r²SCAN predicts that Li$_2$TiN$_2$ (P$\bar{3}$m1, trigonal) has a V/N of 9 Å³/atom.
r²SCAN+rVV10 gives niobium oxytrifluoride (NbOF$_3$) (Cm, monoclinic) a V/N of 13 Å³/atom.
r²SCAN+rVV10 predicts that LaAuBi$_2$ (P4/nmm, tetragonal) has a V/N of 28 Å³/atom.
r²SCAN gives Th$_4$Ge$_3$ (Pm$\bar{3}$m, cubic) a V/N of 31 Å³/atom.
HSE gives SrCu$_2$GeS$_4$ (P3$_2$21, trigonal) a V/N of 21 Å³/atom. When SrCu2GeS4 (P32) is measured, the volume is 20.81 Å³/atom (diffraction).
r²SCAN predicts that Cs$_3$Na$_2$LiSb$_2$ (P6$_3$/mmc, hexagonal) has a V/N of 42 Å³/atom.
r²SCAN gives K$_2$ZnOsO$_6$ (Fm$\bar{3}$m, cubic) a V/N of 12 Å³/atom.
r²SCAN predicts that FeOsP$_8$ (C2, monoclinic) has a V/N of 15 Å³/atom.